Calculated properties

formula; space group; system; method; remark; result; measured
1H-AlCaSi; -; (11-20) slab, 8.4 Å slab; PBE+D3; doubtful: it includes the strain energy of another functional's geometry; surface formation energy 1.20 J m⁻²; -
zinc blende MgSe; -; (110) slab, 4.2 Å slab; HSE06@PBE; -; computed direct band gap 4.017 eV; bulk MgSe (zinc blende, F-43m): band gap = 4.05 eV (300 K)
CsO6Os2; I4_1/amd; point defect Ba_Cs, substituted fraction x = 1/4; DFT (PBEsol); doubtful; substitution energy -2.22 eV; -
N4VZr3; P4/mmm; point defect Pb_V, substituted fraction x = 1/4; DFT (PBE); doubtful; cell spin magnetic moment 1.627 μ_B; -
GaInO4Zn; Imma; neutral point defect Zn_In, 28-atom supercell, referenced to the pure elements; SevenNet-0 (machine-learned potential); -; E_f 1.49 eV; -
2H-S2Ta; -; nanosheet, 4 monolayers; DFT-LDA; -; work function 6.23 eV; S2Ta (P63/mmc): work function = 5.6 eV
N6Sc5Y; C2/m; -; DFT (PBE); -; "unit-cell parameter a 10.74 Å; b-axis length 3.239 Å; unit cell dimension c 9.175 Å"; -
CoRh; P-6m2; (11-20) slab, 3.9 Å slab; DFT (PBEsol); -; surface formation energy 2.71 J m⁻²; -